Relaxed structures from a DFT study of interstitial Li in NbO2 (I41/a)

They can include metastable forms and reference structures, such as a clean host or a free molecule. Learned potentials proposed many of the starting structures, and made any amorphous part.

A periodic cell (LiNb32O64, charge +1), relaxed in r2SCAN with forces of up to 0.15 eV/Å left:
97
Lattice="-6.8629 -6.8629 -2.9952 -6.8629 6.8629 -2.9952 0 0 -11.981" pbc="T T T"
O -12.203 0.284 -16.61
O -10.692 -1.589 -15.02
O -10.164 1.693 -15.011
O -7.114 -5.016 -14.933
O -7.016 1.712 -14.903
Nb -8.731 -1.6 -14.822
Nb -8.603 1.871 -13.668
O -8.719 -3.205 -13.558
Nb -5.207 -1.656 -13.649
Nb -5.145 4.957 -13.605
O -12.033 0.348 -13.477
O -5.149 3.06 -13.518
O -8.636 -0.12 -13.392
O -5.198 0.278 -13.449
O -8.574 3.813 -13.403
O -5.223 -3.625 -13.268
Nb -12.046 -1.622 -13.324
Nb -5.334 -5.223 -12.081
Nb -1.91 -1.878 -12.107
Nb -8.456 -1.695 -12.142
O -3.3 1.684 -12.144
O -7.296 -5.125 -12.019
O -3.795 -1.752 -11.974
O -10.505 -1.694 -11.961
Li -0.015 0.011 -11.962
O -7.241 1.728 -12.013
O -9.967 1.772 -12.006
O -6.508 5.237 -12.037
O -6.551 -1.717 -11.926
Nb -11.884 1.698 -11.794
Nb -5.297 1.668 -11.832
Nb -8.458 5.198 -11.815
O -1.651 -0.329 -10.641
Nb -1.868 1.633 -10.578
O -5.155 3.269 -10.599
O -8.572 3.634 -10.558
O -5.171 -3.829 -10.507
O -8.622 -3.038 -10.506
O -8.602 -0.325 -10.483
O -12.033 0.143 -10.457
O -5.188 0.135 -10.518
Nb -8.609 1.601 -10.353
Nb -8.593 -4.953 -10.296
Nb -5.176 -1.89 -10.31
Nb -5.05 1.711 -9.18
O -10.648 -1.695 -9.058
O -3.612 -1.669 -9.05
O -7.036 -5.124 -9.036
O -6.707 -1.747 -9.012
O -7.05 1.762 -8.96
O -10.144 1.684 -8.921
O -3.11 1.71 -8.909
O -6.72 5.138 -8.933
Nb -8.708 -1.697 -8.793
Nb -8.581 1.905 -7.661
Nb -5.164 4.965 -7.672
Nb -5.148 -1.586 -7.618
O -8.574 -0.123 -7.454
O -1.723 -0.129 -7.517
O -5.155 0.339 -7.489
O -5.135 3.051 -7.466
O -8.587 3.842 -7.463
O -5.184 -3.621 -7.414
O -8.604 -3.254 -7.377
Nb -11.898 -1.612 -7.389
O -12.106 0.35 -7.33
Nb -5.298 -5.185 -6.159
Nb -1.871 -1.683 -6.177
Nb -8.457 -1.657 -6.142
O -3.789 -1.757 -5.964
O -6.515 -1.714 -5.958
O -7.208 1.728 -6.047
O -3.254 1.709 -6.01
O -9.965 1.772 -5.992
O -6.463 5.142 -5.955
O -7.249 -5.217 -5.936
Nb -8.425 5.233 -5.883
O -10.456 -1.67 -5.834
Nb -5.301 1.709 -5.827
O -8.529 3.635 -4.693
O -5.184 -3.799 -4.575
O -5.122 0.135 -4.573
Nb -1.712 1.631 -4.646
O -8.608 -3.044 -4.452
O -8.561 -0.266 -4.528
O -1.726 -0.334 -4.493
Nb -8.609 -4.942 -4.368
O -5.044 3.224 -4.417
Nb -5.153 -1.856 -4.302
Nb -8.549 1.664 -4.321
Nb -5.024 1.619 -3.151
O -6.741 -1.694 -3.068
O -3.591 -1.678 -2.962
O -3.064 1.61 -2.951
O -6.646 5.038 -3.032
Nb -4.986 -4.956 -2.877
O -1.552 -0.259 -1.36

A periodic cell (LiNb32O64, charge -1), relaxed in r2SCAN with forces of up to 0.17 eV/Å left:
97
Lattice="-6.8629 -6.8629 -2.9952 -6.8629 6.8629 -2.9952 0 0 -11.981" pbc="T T T"
Nb -11.86 -1.726 -16.667
O -12.152 0.231 -16.442
O -10.182 1.679 -15.058
O -7.069 -5.078 -14.967
O -10.597 -1.625 -14.99
O -7.072 1.832 -14.862
Nb -8.663 -1.707 -14.815
O -6.669 5.056 -14.835
Nb -8.724 1.754 -13.668
Nb -5.093 -1.573 -13.643
O -12.069 0.357 -13.532
O -5.218 0.364 -13.458
O -5.087 3.117 -13.495
Li -6.859 3.447 -13.473
O -8.652 3.749 -13.475
O -5.228 -3.568 -13.414
O -8.612 -3.26 -13.432
O -8.467 -0.19 -13.391
Nb -12.022 -1.575 -13.341
Nb -5.376 -5.111 -12.125
Nb -8.391 -1.739 -12.121
Nb -1.807 -1.699 -12.149
O -3.294 1.705 -12.076
O -7.23 1.856 -12.06
O -6.494 5.021 -12.073
O -7.301 -5.109 -11.988
O -10.448 -1.655 -12.005
O -6.467 -1.724 -11.952
O -3.759 -1.674 -11.967
O -9.984 1.635 -11.986
Nb -11.917 1.68 -11.794
Nb -5.29 1.715 -11.807
Nb -8.438 5.16 -11.807
Nb -1.775 1.577 -10.66
O -5.118 -3.82 -10.466
O -8.605 -3.061 -10.499
O -8.531 -0.348 -10.502
O -1.685 -0.344 -10.453
O -5.207 0.182 -10.485
O -5.105 3.284 -10.547
O -8.606 3.598 -10.528
O -12.014 0.159 -10.384
Nb -8.618 -5 -10.312
Nb -5.114 -1.862 -10.333
Nb -8.576 1.589 -10.334
Nb -5.025 1.745 -9.152
O -7.046 -5.142 -9.059
O -6.668 -1.778 -9.034
O -10.629 -1.726 -8.97
O -3.581 -1.718 -9.043
O -10.128 1.686 -8.959
O -3.1 1.69 -8.948
O -7.037 1.763 -8.935
O -6.683 5.131 -8.923
Nb -8.687 -1.699 -8.818
Nb -5.117 -1.562 -7.654
Nb -8.59 1.859 -7.661
Nb -5.108 5.018 -7.676
O -5.118 -3.616 -7.472
O -1.671 -0.161 -7.524
O -5.165 0.362 -7.489
O -5.118 3.082 -7.456
O -8.579 3.792 -7.469
O -8.533 -3.26 -7.443
Nb -12.023 -1.571 -7.358
O -8.504 -0.166 -7.441
O -12.096 0.39 -7.443
Nb -1.834 -1.716 -6.151
Nb -5.309 -5.14 -6.136
Nb -8.368 -1.717 -6.15
O -10.407 -1.637 -6.066
O -7.236 -5.117 -5.966
O -6.439 -1.736 -5.989
O -3.764 -1.687 -5.974
O -9.943 1.705 -5.982
O -7.233 1.726 -6.027
O -3.278 1.705 -6.001
O -6.464 5.135 -6.045
Nb -5.309 1.734 -5.813
Nb -11.871 1.766 -5.831
Nb -8.398 5.152 -5.819
Nb -1.72 1.583 -4.652
O -5.132 -3.788 -4.512
O -8.587 -3.045 -4.51
O -8.509 -0.358 -4.514
O -1.68 -0.342 -4.477
O -5.207 0.177 -4.543
O -5.216 3.257 -4.476
O -8.535 3.605 -4.521
Nb -8.586 -5.001 -4.326
Nb -5.109 -1.828 -4.319
Nb -8.564 1.581 -4.339
Nb -5.015 1.705 -3.145
O -6.662 -1.74 -3.033
O -3.553 -1.705 -3.044
O -3.084 1.71 -2.991
O -1.645 -0.148 -1.553

A periodic cell (LiNb32O64, atomic moments summing to 0.9 μB), relaxed in r2SCAN with forces of up to 0.15 eV/Å left:
97
Lattice="-6.8629 -6.8629 -2.9952 -6.8629 6.8629 -2.9952 0 0 -11.981" pbc="T T T"
Nb -11.854 -1.733 -16.667
O -12.131 0.234 -16.459
O -10.176 1.676 -15.055
O -7.065 -5.061 -14.97
O -10.595 -1.617 -14.989
O -7.073 1.833 -14.856
Nb -8.662 -1.71 -14.815
O -6.665 5.039 -14.833
Nb -8.724 1.754 -13.662
Nb -5.098 -1.57 -13.642
O -12.057 0.357 -13.532
O -5.081 3.114 -13.492
Li -6.859 3.442 -13.467
O -8.656 3.745 -13.465
O -5.197 -3.562 -13.392
O -8.624 -3.26 -13.432
O -8.496 -0.191 -13.382
O -5.204 0.362 -13.447
Nb -12.022 -1.573 -13.342
Nb -5.377 -5.114 -12.126
Nb -8.392 -1.741 -12.12
Nb -1.802 -1.701 -12.146
O -3.288 1.709 -12.069
O -7.23 1.855 -12.059
O -6.494 5.028 -12.076
O -7.297 -5.11 -11.987
O -10.453 -1.661 -12.005
O -6.471 -1.722 -11.952
O -3.753 -1.677 -11.968
O -9.988 1.647 -11.983
Nb -11.922 1.688 -11.795
Nb -5.289 1.717 -11.807
Nb -8.433 5.155 -11.805
Nb -1.77 1.571 -10.659
O -5.109 -3.813 -10.481
O -8.611 -3.063 -10.502
O -8.543 -0.348 -10.504
O -5.189 0.179 -10.496
O -5.101 3.284 -10.546
O -8.614 3.599 -10.523
O -1.696 -0.345 -10.449
O -12.01 0.161 -10.395
Nb -8.624 -5 -10.315
Nb -5.112 -1.864 -10.334
Nb -8.574 1.585 -10.336
Nb -5.028 1.742 -9.15
O -7.048 -5.132 -9.069
O -6.669 -1.769 -9.038
O -10.629 -1.721 -8.977
O -3.583 -1.711 -9.038
O -10.125 1.682 -8.963
O -3.104 1.69 -8.953
O -7.037 1.753 -8.929
O -6.682 5.126 -8.922
Nb -8.689 -1.704 -8.816
Nb -5.118 -1.558 -7.652
Nb -8.595 1.865 -7.66
Nb -5.107 5.013 -7.677
O -5.115 -3.61 -7.465
O -1.679 -0.16 -7.53
O -5.155 0.36 -7.476
O -5.113 3.08 -7.453
O -8.586 3.792 -7.466
O -8.552 -3.263 -7.441
Nb -12.029 -1.564 -7.365
O -8.528 -0.165 -7.442
O -12.077 0.39 -7.438
Nb -8.367 -1.716 -6.152
Nb -1.83 -1.711 -6.151
Nb -5.309 -5.14 -6.142
O -10.414 -1.656 -6.07
O -7.235 -5.122 -5.965
O -6.444 -1.74 -5.985
O -3.76 -1.697 -5.976
O -9.945 1.719 -5.981
O -7.234 1.727 -6.028
O -3.275 1.711 -5.998
O -6.464 5.137 -6.047
Nb -5.313 1.734 -5.811
Nb -11.871 1.778 -5.835
Nb -8.398 5.15 -5.815
Nb -1.715 1.578 -4.653
O -5.185 0.17 -4.556
O -5.122 -3.785 -4.523
O -8.602 -3.046 -4.513
O -8.531 -0.355 -4.525
O -1.685 -0.342 -4.471
O -5.188 3.253 -4.464
O -8.555 3.6 -4.523
Nb -8.588 -4.998 -4.329
Nb -5.104 -1.833 -4.32
Nb -8.563 1.576 -4.337
Nb -5.014 1.694 -3.146
O -6.665 -1.729 -3.043
O -3.557 -1.696 -3.037
O -3.088 1.705 -2.992
O -1.654 -0.149 -1.551

A periodic cell (LiNb32O64, charge +1), relaxed in r2SCAN with forces of up to 0.21 eV/Å left:
97
Lattice="-6.8629 -6.8629 -2.9952 -6.8629 6.8629 -2.9952 0 0 -11.981" pbc="T T T"
O -12.179 0.267 -16.58
O -10.68 -1.593 -15.01
O -10.134 1.712 -14.989
O -7.245 -5.042 -14.912
O -6.998 1.678 -14.924
Nb -8.743 -1.611 -14.808
Nb -8.556 1.898 -13.662
Nb -5.194 -1.612 -13.641
Nb -5.137 4.951 -13.591
O -8.674 -3.205 -13.505
O -12.011 0.372 -13.475
O -5.157 3.059 -13.508
O -8.593 -0.12 -13.403
O -5.144 0.309 -13.43
O -8.57 3.822 -13.408
O -5.226 -3.589 -13.302
Nb -12.054 -1.588 -13.298
O -3.153 1.743 -12.217
Nb -5.36 -5.168 -12.078
Nb -1.938 -1.804 -12.131
Nb -8.463 -1.674 -12.141
O -9.912 1.749 -12.05
O -7.305 -5.13 -12.036
O -6.522 5.246 -12.023
O -10.5 -1.682 -11.927
O -6.555 -1.7 -11.933
O -3.823 -1.736 -11.942
O -7.192 1.743 -11.947
Nb -11.846 1.703 -11.779
Nb -5.157 1.694 -11.802
Nb -8.466 5.196 -11.783
Li -0.096 0.044 -11.474
O -1.738 -0.266 -10.555
O -5.153 3.326 -10.586
O -5.155 -3.816 -10.494
O -8.596 -3.023 -10.518
O -5.223 0.121 -10.509
Nb -2.11 1.668 -10.473
O -8.612 -0.342 -10.384
O -11.995 0.149 -10.423
Nb -8.597 1.61 -10.428
O -8.63 3.652 -10.423
Nb -5.19 -1.863 -10.288
Nb -8.541 -4.951 -10.25
Nb -5.04 1.725 -9.202
O -3.606 -1.676 -9.06
Nb -12.004 1.695 -9.142
O -6.985 -5.115 -8.981
O -7.054 1.773 -9.037
O -10.678 -1.768 -8.943
O -6.694 -1.804 -8.91
O -6.717 5.174 -8.885
Nb -8.73 -1.747 -8.823
O -10.083 1.7 -8.825
O -3.1 1.77 -8.778
Nb -5.111 -1.566 -7.608
Nb -8.503 1.913 -7.644
Nb -5.164 4.979 -7.631
O -8.593 -0.163 -7.514
O -1.729 -0.099 -7.523
O -5.136 0.356 -7.496
O -5.171 3.064 -7.459
O -8.575 3.821 -7.46
O -5.107 -3.607 -7.406
O -8.599 -3.248 -7.314
Nb -12.014 -1.582 -7.316
O -12.123 0.378 -7.331
Nb -8.435 -1.642 -6.142
Nb -1.86 -1.626 -6.145
O -7.173 -5.185 -5.967
O -6.516 -1.698 -5.963
O -7.207 1.671 -6.03
O -9.958 1.774 -5.992
O -3.243 1.755 -6.002
O -6.492 5.163 -5.97
O -10.479 -1.679 -5.921
O -3.785 -1.715 -5.922
Nb -5.268 1.72 -5.824
Nb -11.825 1.868 -5.843
Nb -8.444 5.214 -5.825
O -5.145 0.156 -4.569
Nb -1.696 1.637 -4.641
O -8.533 3.61 -4.624
Nb -8.433 -4.923 -4.477
O -5.241 -3.789 -4.528
O -8.605 -3.023 -4.468
O -8.608 -0.298 -4.525
O -1.729 -0.303 -4.44
O -5.179 3.23 -4.426
Nb -5.159 -1.842 -4.298
Nb -8.553 1.63 -4.301
O -6.739 -1.677 -3.052
Nb -4.99 1.641 -3.144
O -3.6 -1.713 -2.998
O -3.041 1.664 -2.939
O -6.714 5.117 -2.93
O -1.626 -0.199 -1.384

A periodic cell (LiNb32O64, atomic moments summing to 0.9 μB), relaxed in r2SCAN with forces of up to 0.14 eV/Å left:
97
Lattice="-6.8629 -6.8629 -2.9952 -6.8629 6.8629 -2.9952 0 0 -11.981" pbc="T T T"
O -12.04 0.159 -16.44
O -10.64 -1.705 -15.021
O -7.063 1.838 -15.014
O -10.147 1.735 -14.895
Nb -8.719 -1.719 -14.81
Nb -5.133 5.001 -13.677
Nb -5.161 -1.559 -13.645
Nb -8.586 1.899 -13.637
O -5.152 -3.59 -13.459
O -8.545 -0.172 -13.479
O -12.029 0.351 -13.511
O -5.178 0.382 -13.515
O -5.124 3.066 -13.466
O -8.622 3.841 -13.501
O -8.599 -3.26 -13.407
Nb -12.005 -1.563 -13.348
Nb -5.292 -5.146 -12.173
Nb -1.857 -1.66 -12.184
Nb -8.434 -1.697 -12.148
O -7.238 -5.113 -11.97
O -10.464 -1.666 -11.964
O -6.499 -1.731 -11.957
O -3.794 -1.665 -11.99
O -9.938 1.707 -12.01
O -7.226 1.738 -12.029
O -3.274 1.692 -12.037
O -6.481 5.15 -12.026
Nb -8.406 5.185 -11.857
Nb -11.878 1.732 -11.829
Nb -5.304 1.719 -11.82
Nb -1.718 1.605 -10.68
O -8.523 -0.279 -10.571
O -5.119 3.272 -10.558
O -8.578 3.617 -10.616
O -5.114 -3.778 -10.525
O -1.699 -0.319 -10.486
O -12.06 0.182 -10.456
O -5.172 0.188 -10.521
Nb -8.559 -4.991 -10.365
O -8.72 -3.025 -10.388
Nb -5.113 -1.865 -10.339
Nb -8.57 1.65 -10.315
Nb -5.001 1.733 -9.157
O -7.001 -5.073 -9.101
O -6.672 -1.711 -9.063
O -3.585 -1.66 -9.035
O -10.611 -1.566 -9.019
O -10.143 1.732 -8.968
O -3.077 1.707 -8.984
O -6.699 5.056 -8.981
Nb -8.642 -1.478 -8.853
O -7.008 1.817 -8.915
Nb -5.125 -1.582 -7.671
Nb -8.606 1.891 -7.673
Nb -5.155 5.053 -7.698
O -8.69 -3.138 -7.623
O -1.696 -0.17 -7.49
O -12.049 0.359 -7.531
O -5.154 0.355 -7.475
O -8.636 3.822 -7.467
O -5.133 -3.58 -7.442
O -4.998 3.101 -7.408
Nb -12.05 -1.564 -7.345
O -8.535 -0.09 -7.325
Nb -5.3 -5.137 -6.164
Nb -8.424 -1.698 -6.15
Nb -1.866 -1.732 -6.183
O -7.243 -5.054 -5.98
O -10.481 -1.663 -6.017
O -6.499 -1.711 -5.988
O -3.789 -1.704 -5.984
O -9.98 1.733 -6.03
O -3.231 1.664 -5.981
O -7.263 1.815 -5.975
Li -3.51 3.477 -5.976
O -6.504 5.137 -6.049
Nb -5.375 1.673 -5.858
Nb -8.436 5.174 -5.86
Nb -11.896 1.709 -5.834
Nb -1.656 1.602 -4.651
O -4.989 3.279 -4.654
O -8.623 -3.039 -4.554
O -1.661 -0.337 -4.573
O -8.658 3.642 -4.551
O -5.137 -3.784 -4.529
O -8.587 -0.337 -4.5
O -5.191 0.181 -4.512
Nb -8.616 -4.977 -4.355
Nb -5.147 -1.869 -4.335
Nb -8.653 1.601 -4.324
Nb -5.024 1.744 -3.167
O -7.052 -5.105 -3.093
O -6.701 -1.741 -3.059
O -3.069 1.765 -3.069
O -3.624 -1.646 -3.042
O -6.715 5.113 -2.951
O -1.714 -0.128 -1.599

A periodic cell (LiNb64O128, charge +1), relaxed in r2SCAN with forces of up to 0.14 eV/Å left:
193
Lattice="6.8629 6.8629 8.9857 -6.8629 6.8629 8.9857 0 -13.7257 5.9905" pbc="T T T"
Nb 1.559 1.676 2.842
O -0.368 -5.17 2.961
O 0.4 -1.74 3.004
O -0.382 1.665 3.042
O 1.699 3.067 4.445
Nb 1.81 -1.629 4.61
O -1.55 -0.23 4.617
O 1.596 0.328 4.63
Nb -1.739 1.915 4.627
Nb 1.857 -5.235 5.811
Nb -1.906 -1.844 5.841
O -0.177 -11.995 5.921
O 0.166 -8.609 5.924
O -3.278 1.673 5.883
O -0.158 -5.168 6.043
O 0.216 -1.831 5.968
Li 0.001 0 6.006
O 3.796 1.722 6.002
O -0.217 1.831 6.016
Nb 1.906 1.847 6.136
Nb 1.71 -8.475 7.323
Nb -1.72 -5.013 7.317
O -1.596 -0.326 7.349
Nb 1.713 5.277 7.317
Nb 1.74 -1.916 7.353
O 1.55 0.232 7.362
Nb -1.814 1.631 7.371
O -1.72 -7.037 7.526
O 1.711 -6.548 7.522
O 1.734 -3.819 7.455
O -1.699 -3.068 7.533
O -1.753 3.646 7.463
O 1.673 -10.492 7.569
O -1.716 -10.138 7.574
O 1.686 3.279 7.633
Nb -5.15 5.282 7.644
Nb -1.564 -8.562 8.829
Nb -5.04 1.707 8.808
Nb 1.541 1.677 8.841
Nb -1.557 5.17 8.833
Nb 5.017 5.152 8.81
O -0.359 -5.15 8.947
O 3.599 -5.138 8.93
O -3.576 -1.662 8.899
O 0.383 -1.664 8.937
O 0.36 -8.576 9.023
O -3.082 -5.128 8.97
O 3.074 -1.643 8.951
O -3.094 1.714 9.031
O -0.4 1.741 8.974
O 3.593 1.694 8.985
O -3.605 5.152 9.01
O 0.368 5.17 9.019
O 3.095 5.162 9.003
Nb 1.564 -5.164 9.141
Nb -1.559 -1.677 9.137
Nb -5.112 -1.589 10.316
Nb 5.119 1.883 10.33
Nb -5.134 4.973 10.301
O -1.711 -7.177 10.448
O 1.721 -6.689 10.444
O 1.717 -3.588 10.396
O -1.671 -3.233 10.4
O -1.703 -0.145 10.441
O 1.717 7.023 10.444
O -1.733 -9.907 10.516
O 5.129 -3.248 10.53
O 5.146 -0.161 10.522
O -5.132 0.337 10.495
O 1.711 0.348 10.461
O 1.728 3.043 10.451
O -5.123 3.053 10.512
O -1.739 3.81 10.454
O 5.135 3.819 10.515
O -1.73 6.526 10.47
O 5.153 6.515 10.505
O -5.159 7.008 10.523
Nb -1.71 -5.25 10.648
Nb 1.744 4.979 10.636
Nb 1.72 -8.712 10.654
Nb 1.715 -1.591 10.657
Nb -1.728 1.89 10.665
Nb -5.309 -5.162 11.823
Nb 1.845 -5.136 11.808
Nb -1.838 -1.696 11.802
Nb 5.316 -1.698 11.823
Nb 1.846 8.562 11.812
O 0.158 -8.558 11.928
O 3.269 -8.57 11.948
O -0.165 1.726 11.927
O -3.77 5.15 11.937
O 0.166 5.123 11.886
O -3.786 -8.544 11.96
O -3.263 -5.137 12.003
O -0.165 -5.117 12.046
O 3.772 -5.146 11.991
O -3.76 -1.742 11.991
O 0.178 -1.729 12.049
O 3.261 -1.704 12.011
O -3.258 1.711 11.957
O 3.769 1.701 11.963
O 3.27 5.168 11.978
O 3.789 8.507 12.014
O -0.176 8.583 12.009
Nb -5.306 1.694 12.132
Nb 5.322 5.185 12.126
O -3.287 8.525 12.066
Nb -1.857 -8.489 12.159
Nb 1.846 1.71 12.156
Nb -1.824 5.156 12.157
Nb -1.732 -4.969 13.312
Nb 1.735 -1.878 13.325
Nb -1.713 1.581 13.322
O 5.178 3.583 13.336
Nb 1.685 5.275 13.298
Nb -1.709 8.739 13.314
O 5.15 -7.027 13.439
O -5.134 0.128 13.387
O -5.148 -6.513 13.471
O 1.717 -6.515 13.482
O -5.135 -3.82 13.46
O 1.738 -3.808 13.504
O 5.125 -3.055 13.452
O -1.727 -3.043 13.496
O -1.715 -0.35 13.485
O 5.147 -0.349 13.474
O 1.714 0.164 13.517
O -5.112 3.218 13.502
O 1.694 3.255 13.547
O -1.717 3.598 13.539
O -1.715 6.707 13.519
O 1.675 7.192 13.485
O 1.722 9.915 13.488
O -1.729 -6.99 13.57
Nb 5.129 -4.985 13.632
Nb -5.131 -1.893 13.644
Nb 5.151 1.583 13.648
Nb 1.562 1.695 14.823
Nb -1.568 5.163 14.81
O 3.602 -5.158 14.944
O -0.363 8.573 14.944
O -3.102 -5.121 14.966
O -0.379 -5.139 14.97
O -3.599 -1.726 14.953
O 0.381 -1.715 14.963
O 3.091 -1.717 14.965
O -3.078 1.682 14.996
O -0.372 1.698 15.004
O 3.595 1.708 15.008
O 3.067 5.141 14.965
O 0.364 5.153 15.006
Nb 1.547 -5.165 15.132
Nb -1.553 -1.7 15.133
Nb 5.018 -1.727 15.148
O -3.585 5.19 15.079
Nb 1.569 8.562 15.141
Nb -5.024 -5.166 15.153
Nb 5.149 -5.273 16.299
O 1.734 -3.615 16.425
O -1.713 -3.259 16.405
O 1.735 3.059 16.442
O 1.714 7.019 16.432
O 1.717 10.129 16.413
O -1.693 10.47 16.405
O -1.709 -0.174 16.452
O 1.722 0.339 16.472
O -1.722 3.811 16.463
O -1.674 6.533 16.465
Nb -1.75 -5.273 16.641
Nb 1.724 -1.588 16.644
Nb -1.721 1.88 16.629
Nb 1.71 4.986 16.637
Nb -1.684 8.45 16.653
Nb -1.855 -1.721 17.803
O -0.171 1.742 17.919
O 0.176 5.143 17.943
O -3.78 -1.735 17.987
O 0.171 -1.741 18.022
O 3.265 -1.725 18.026
O 0.166 12 18.025
Nb 1.856 1.721 18.138
Nb -1.845 5.164 18.139
O -0.165 8.602 18.067
Nb 1.722 -1.88 19.313
Nb -1.724 1.587 19.298
O -1.734 -3.059 19.499
O -1.721 -0.34 19.469
O 1.709 0.175 19.489
O 1.714 3.26 19.536
O 0.373 -1.698 20.938
O -0.381 1.715 20.979
O 0.38 5.139 20.972
Nb -1.562 -1.696 21.119

A periodic cell (LiNb32O64, charge +1), relaxed in r2SCAN with forces of up to 0.13 eV/Å left:
97
Lattice="-6.8629 -6.8629 -2.9952 -6.8629 6.8629 -2.9952 0 0 -11.981" pbc="T T T"
O -12.011 0.15 -16.409
O -10.63 -1.741 -15.009
O -10.108 1.711 -14.913
O -7.024 1.723 -14.926
Nb -8.689 -1.702 -14.79
Nb -5.142 -1.573 -13.639
Nb -8.571 1.858 -13.636
Nb -5.151 4.995 -13.637
O -5.139 0.362 -13.455
O -5.135 -3.594 -13.449
O -8.538 -3.278 -13.437
O -8.556 -0.147 -13.4
O -11.984 0.374 -13.441
O -5.123 3.052 -13.447
O -8.581 3.802 -13.442
Nb -11.872 -1.517 -13.341
Nb -1.863 -1.724 -12.153
Nb -5.286 -5.136 -12.149
Nb -8.431 -1.732 -12.143
O -7.205 -5.143 -11.953
O -6.499 -1.733 -11.97
O -3.778 -1.719 -11.974
O -3.232 1.715 -11.953
O -9.949 1.777 -12.009
O -7.242 1.771 -11.898
O -6.467 5.11 -11.901
O -10.443 -1.744 -11.846
Nb -5.293 1.713 -11.843
Nb -11.892 1.785 -11.795
Nb -8.423 5.143 -11.842
Nb -1.645 1.569 -10.67
O -5.173 0.149 -10.603
O -5.122 -3.782 -10.525
O -8.588 -3.09 -10.518
O -8.588 -0.371 -10.454
O -1.689 -0.367 -10.466
O -12.031 0.18 -10.526
O -5.147 3.212 -10.411
O -8.57 3.661 -10.404
Nb -8.579 -5.012 -10.32
Nb -5.142 -1.858 -10.318
Nb -8.705 1.514 -10.344
Li -6.859 3.435 -9.748
O -7.023 -5.097 -9.05
O -6.728 -1.76 -9.07
Nb -4.946 1.582 -9.121
O -7.083 1.738 -9.062
O -6.642 5.13 -9.058
O -10.664 -1.73 -9.012
O -3.604 -1.718 -8.974
O -3.06 1.7 -9.033
O -10.149 1.747 -8.88
Nb -8.727 -1.779 -8.807
Nb -5.196 -1.61 -7.679
O -1.696 -0.149 -7.622
Nb -8.587 1.878 -7.628
O -5.199 3.04 -7.574
O -8.546 3.826 -7.556
Nb -5.149 4.989 -7.614
O -8.588 -0.184 -7.527
O -11.987 0.327 -7.507
O -5.181 0.335 -7.456
O -5.174 -3.581 -7.359
O -8.59 -3.278 -7.365
Nb -12.017 -1.584 -7.306
Nb -5.308 -5.175 -6.142
Nb -8.437 -1.687 -6.14
Nb -1.906 -1.572 -6.12
O -7.237 -5.171 -5.964
O -6.517 -1.688 -5.951
O -3.796 -1.679 -6.004
O -9.936 1.712 -6.024
O -7.246 1.696 -6.02
O -3.286 1.726 -6.042
O -6.494 5.166 -6.017
O -10.479 -1.735 -5.938
Nb -11.872 1.696 -5.816
Nb -5.303 1.708 -5.834
Nb -8.436 5.155 -5.82
Nb -1.718 1.609 -4.677
O -5.154 3.264 -4.561
O -8.594 3.592 -4.562
O -5.152 -3.792 -4.509
O -8.583 -3.058 -4.497
O -8.622 -0.339 -4.5
O -5.152 0.179 -4.542
O -1.689 -0.33 -4.448
Nb -8.592 -4.982 -4.35
Nb -5.147 -1.877 -4.337
Nb -8.582 1.582 -4.317
Nb -5.006 1.717 -3.176
O -7.009 -5.149 -3.11
O -6.69 -1.695 -3.057
O -3.599 -1.701 -3.048
O -3.086 1.682 -2.983
O -6.701 5.11 -2.942
O -1.71 -0.18 -1.524

A periodic cell (LiNb32O64, charge +1), relaxed in r2SCAN with forces of up to 0.26 eV/Å left:
97
Lattice="-6.8629 -6.8629 -2.9952 -6.8629 6.8629 -2.9952 0 0 -11.981" pbc="T T T"
O -12.005 0.129 -16.47
Nb -8.625 5.042 -15.171
O -10.615 -1.666 -14.983
O -10.134 1.709 -14.969
O -7.029 1.729 -14.885
Nb -8.699 -1.636 -14.819
O -8.507 -3.229 -13.554
Nb -5.126 -1.594 -13.645
Nb -8.622 1.851 -13.648
Nb -5.099 5.001 -13.628
Nb -8.251 -5.213 -13.504
O -12.019 0.326 -13.508
O -5.136 -3.555 -13.391
O -8.556 -0.144 -13.371
O -5.069 0.367 -13.412
O -5.032 3.034 -13.424
O -8.604 3.778 -13.425
Nb -12.01 -1.596 -13.305
Nb -5.277 -5.175 -12.179
Nb -8.435 -1.709 -12.13
O -9.981 1.72 -12.012
O -6.499 5.148 -12.013
O -10.448 -1.737 -11.944
O -6.494 -1.674 -11.94
O -3.729 -1.665 -11.92
O -3.084 1.634 -11.883
O -7.253 1.743 -11.934
O -7.221 -5.148 -11.801
Nb -11.9 1.673 -11.817
Nb -5.367 1.736 -11.846
Nb -8.422 5.159 -11.837
Li -3.401 -0.024 -11.049
O -1.632 -0.309 -10.572
O -5.108 3.284 -10.619
O -8.655 3.619 -10.552
O -5.127 -3.821 -10.504
O -8.589 -3.074 -10.526
O -8.602 -0.347 -10.499
O -5.128 0.215 -10.48
O -12.024 0.142 -10.425
Nb -8.635 -5.003 -10.279
Nb -5.179 -1.937 -10.33
Nb -8.66 1.578 -10.298
O -3.614 -1.612 -9.083
O -3.051 1.735 -9.099
Nb -5.001 1.784 -9.11
O -7.061 -5.141 -9.046
O -10.642 -1.741 -9.006
O -6.697 -1.712 -9.033
O -7.072 1.785 -9.028
O -10.175 1.709 -8.895
O -6.711 5.116 -8.937
Nb -8.719 -1.742 -8.824
Nb -5.127 -1.577 -7.652
Nb -5.142 4.995 -7.665
O -1.758 -0.153 -7.566
Nb -8.621 1.88 -7.632
O -5.193 -3.606 -7.471
O -8.581 -0.182 -7.491
O -12.033 0.317 -7.504
O -5.184 0.367 -7.534
O -8.602 3.81 -7.501
O -8.564 -3.274 -7.406
O -5.139 3.045 -7.432
Nb -11.991 -1.586 -7.334
Nb -5.322 -5.158 -6.16
Nb -8.405 -1.693 -6.163
Nb -1.851 -1.693 -6.184
O -7.274 -5.193 -5.957
O -10.445 -1.766 -5.965
O -6.48 -1.701 -5.976
O -3.789 -1.714 -5.994
O -9.995 1.711 -5.99
O -7.257 1.666 -6.044
O -3.303 1.674 -5.993
O -6.483 5.132 -6.02
Nb -8.41 5.169 -5.863
Nb -11.966 1.728 -5.832
Nb -5.334 1.691 -5.815
Nb -1.727 1.583 -4.659
O -8.564 3.571 -4.654
O -5.162 -3.788 -4.542
O -8.578 -3.056 -4.456
O -8.594 -0.336 -4.548
O -1.725 -0.348 -4.486
O -5.125 0.162 -4.528
O -5.158 3.234 -4.539
Nb -8.687 -4.979 -4.414
Nb -5.125 -1.876 -4.327
Nb -8.59 1.59 -4.342
O -7.088 -5.122 -3.237
O -6.676 -1.638 -3.053
Nb -5.07 1.694 -3.149
O -3.589 -1.702 -3.032
O -3.084 1.703 -2.988
O -6.657 5.024 -2.92
O -1.704 -0.22 -1.455
